At the DFT (r2SCAN) level, SnGeO$_4$ [Pc] shows a volume of 16.9 Å³ per atom.
At the PET-OMat-S (machine-learned potential) level, IrCoSi$_2$ [P2$_1$] shows a volume of 12.3 Å³ per atom.
According to DFT (PBE), Al$_3$Ag [Pm-3m] has a volume of 16.9 Å³ per atom.
According to MACE-MPA-0 (machine-learned potential), Fe3MnPtNi [P4mm] has a volume of 12.3 Å³ per atom.
At the PBE+D3(BJ) level, InSbSeTe$_2$ [R3m] shows a volume of 28.8 Å³ per atom.
According to DFT (PBEsol), HfWO$_4$ [Pc] has a volume of 10.8 Å³ per atom.
At the DFT (PBEsol) level, GaLu2InO6 [R3] shows a volume of 12.1 Å³ per atom.
At the WC level, CdZnS2 [R3m] shows a volume of 22.2 Å³ per atom.
At the DFT (r2SCAN) level, In$_2$Ga$_2$P$_3$As [Amm2] shows a volume of 23.5 Å³ per atom.
According to DFT (r2SCAN), ZrO2 [Pca21] has a volume of 11.4 Å³ per atom. In the lab, it shows a volume of 11.28 Å³/atom (diffraction).
According to DFT-LDA, SiGe$_7$ [Cm] has a volume of 21.5 Å³ per atom.
At the DFT (PBEsol) level, Co5Os [R32] shows a volume of 10.8 Å³ per atom.
At the DFT-LDA level, cubic boron arsenide [F-43m] shows a volume of 13.2 Å³ per atom. In the lab, it shows a volume of 13.63 Å³/atom (diffraction).
According to PBE+D3(BJ), NbWS$_4$ [Cm] has a volume of 17.8 Å³ per atom.
At the SevenNet-0 (machine-learned potential) level, CdMg$_3$ZnO$_5$ [Cm] shows a volume of 13.1 Å³ per atom.
According to PBEsol+D3(BJ), portlandite (CaH$_2$O$_2$) has a volume of 10.1 Å³ per atom. In the lab, it shows a volume of 10.96 Å³/atom (diffraction).
At the r2SCAN+rVV10 level, SnSiO4 [Cmmm] shows a volume of 9.8 Å³ per atom.
At the DFT (r2SCAN) level, C49-titanium disilicide shows a volume of 14.2 Å³ per atom. Experimentally, TiSi2 (Fddd) has a volume of 14.14 Å³/atom (diffraction).
According to DFT (PBE), ScGaO3 [C2/m] has a volume of 12.1 Å³ per atom.
At the SevenNet-0+D3(BJ) (machine-learned potential) level, TaNbO$_5$ [Pmc2$_1$] (remark: doubtful: it relaxed to a cell whose proportions differ from the given one's by over 8%) shows a volume of 16.8 Å³ per atom.
At the PBE+D3(BJ) level, zinc blende ZnS shows a volume of 19.4 Å³ per atom. Experimentally, ZnS (F-43m) has a volume of 19.78 Å³/atom (diffraction).
At the MACE-MPA-0 (machine-learned potential) level, vacancy-ordered double perovskite cesium hexachloroplumbate(IV) [Fm-3m] shows a volume of 36.4 Å³ per atom. In the lab, it shows a volume of 31.39 Å³/atom (diffraction).
At the MACE-MPA-0 (machine-learned potential) level, K$_2$AuBi [Cmcm] shows a volume of 36.8 Å³ per atom.
According to DFT (PBE), B20 PtAl [P2$_1$3] has a volume of 14.9 Å³ per atom.
At the DFT-LDA level, carbon [R-3m] shows a volume of 8.9 Å³ per atom. Measurements on C (Fd-3m) find a volume of 5.67 Å³/atom (293 K, diffraction).
According to DFT (PBE), HfZrSi$_2$ [P2$_1$/m] has a volume of 17.5 Å³ per atom.
According to r2SCAN+rVV10, Ni [Fm-3m] has a volume of 10.4 Å³ per atom. Measurements on it find a volume of 10.94 Å³/atom (293 K, diffraction).
At the PET-OMAD-S+D3(BJ) (machine-learned potential) level, AlGaN2 [R-3m] shows a volume of 8.7 Å³ per atom.
At the PET-OMAD-S (machine-learned potential) level, Pd$_5$PtGe$_3$ [Amm2] shows a volume of 14.8 Å³ per atom.
According to DFT (PBEsol), CsNdTe2 [R-3m] (remark: not the ground state) has a volume of 40.0 Å³ per atom. Measurements on it find a volume of 40.78 Å³/atom (diffraction).
At the DFT (PBE) level, Cu$_2$AgTaS$_2$Te$_2$ [P2] shows a volume of 26.2 Å³ per atom.
According to DFT (r2SCAN), TiSnO$_4$ [Cmmm] has a volume of 11.3 Å³ per atom.